| compound | space group | system | functional | remark | result | observed |
|---|---|---|---|---|---|---|
| Sr6AuN | No. 12 | neutral nitrogen monovacancy (V_N), cell size N_atoms = 32 | HSE06 | - | N(E) within ~0.4 eV of EF 0.652 states/eV per atom | - |
| Ba3Al2GeSi | - | (100)-oriented film, thickness ≈ 11 Å, indices referred to the ordered cell | PBEsol | - | work function φ 2.99 eV | - |
| RhIn6 | No. 123 | - | r2SCAN+SOC | - | N(E) within ~0.4 eV of EF 0.457 states/eV per atom | - |
| Li2BaNb2O7 | No. 139 | neutral interstitial niobium (Nb_i), cell size N_atoms = 24 | r2SCAN | doubtful: a label or description may not fit the structure that was computed | computed width of the largest electronic gap close to EF 2.091 eV | - |
| Cr16CoNi | No. 12 | - | MEAM (force field) | - | bulk modulus B 190 GPa | - |
| Zr2Ni2Au | P4/mbm | W substituting for Zr, 1 in 12 | PBEsol | - | N(E) within ~0.4 eV of EF 0.713 states/eV per atom | - |
| TeSeO4 | No. 9 | titanium atom occupying a selenium lattice site (Ti_Se), 1 out of 4 | r2SCAN | - | ΔE_sub -7.22 eV | - |
| Mg6Sn5Bi | No. 71 | (001) slab, film 21.7 angstroms in thickness | HSE06 | - | computed VBM–CBM gap 0.00 eV | - |
| LaYP2 | No. 166 | - | HSE12s | - | N(E) within ~0.4 eV of EF 0.065 states/eV per atom | - |
| Cu2SiS3 | No. 36 | (110) slab, film 5.4 angstroms in thickness | HSE06 | - | computed lowest direct bandgap 2.443 eV | bulk Cu2SiS3 (Cc): band gap 2.56 eV (powder) |
| ZrSn2S4Se2 | No. 12 | nanosheet, number of layers: 2 | rVV10 | - | cleavage energy 0.37 J/m2 | - |
| Cs2PbF2Cl2 | No. 139 | - | r2SCAN+SOC | - | computed VBM–CBM gap 2.96 eV | - |